Simulation summary

crystal & symmetry & system & functional & remark & result & lab value \\
\hline
Nb1 O8 Ru2 V1 & No. 71 & - & r2SCAN & doubtful & volume per atom 10.7 Å³ per atom & - \\
Ge1 Si1 Ti1 & No. 22 & - & MACE-MPA-0 (machine-learned potential) & - & formation energy per atom -0.46 eV per atom & - \\
As5 Ga1 In5 Sb1 & No. 8 & - & PBEsol+D3(BJ) & doubtful: it includes the strain energy of another functional's geometry & formation energy per atom -0.10 eV per atom & - \\
B1 Fe1 & - & (010) slab, about 7 Å thick, with Mn for the outermost Fe & PBE & - & mean nearest-neighbour distance 1.934 Å; thickness t measured between outermost atomic centres 5.921 Å; substituent–host nearest-neighbor distance in the film 2.126 Å & - \\
Janus PtSSe & - & atomically thin sheet, 1 layer & rev-vdW-DF2 & - & calculated band-gap energy 1.49 eV & - \\
N4 Sn3 & No. 159 & C_N center (site 4 of 4), 1 in 16 & PBE & - & ΔE_sub 2.58 eV & - \\
ordered GaTe0.5Se0.5 & No. 8 & atomically thin sheet, 1 layer & PBE+D3(BJ) & - & calculated band-gap energy 1.54 eV & GaTe0.5Se0.5 (alloy, monoclinic, C2/m): band gap = 1.8 eV (nanostructure, photoluminescence) \\
ordered W0.5Mo0.5SSe & No. 6 & atomically thin sheet, 2 layers & HSE06@PBE & doubtful & ionization energy 4.57 eV & - \\